Calculated properties

In2Ga2AsSbP2 (Pm) | r2SCAN meta-GGA | volume: 25.6 Å³ per atom
AlCdRbBr6 (P312) | DFT (PBEsol) | volume: 34.1 Å³ per atom
TiNBr (titanium nitride bromide) (R-3m), -2% [11-20] uniaxial strain | vdW-DF-cx | volume: 15.9 Å³ per atom [measured: unstrained TiNBr (Pmmn): volume = 18.26 Å³/atom (diffraction)]
Mo2HfSiC4 (P3m1) | DFT (PBEsol) | volume: 12.6 Å³ per atom
WAl2O6 (P-31m), -3.6% (0001) biaxial strain | PET-OMat-S (machine-learned potential) | volume: 9.2 Å³ per atom
SnAuAg (F-43m) | AM05 | volume: 21.9 Å³ per atom
RbHS (rubidium hydrosulfide) (P2_1/m), -0.75% (010) biaxial strain | PET-MAD-S 1.6 (machine-learned potential) | volume: 26.0 Å³ per atom
IrRu5Nb2 (Amm2) | BEEF-vdW | volume: 15.0 Å³ per atom
SrP3 (C2/m) | r2SCANh | volume: 22.5 Å³ per atom
Cu2HgSnS4 (I-42m) | PET-OMat-S (machine-learned potential) | volume: 21.9 Å³ per atom
AlWNbTi (P4mm) | DFT-LDA | volume: 15.7 Å³ per atom
Al2MnV (F-43m), -2% [110] uniaxial strain | optB86b-vdW | volume: 12.7 Å³ per atom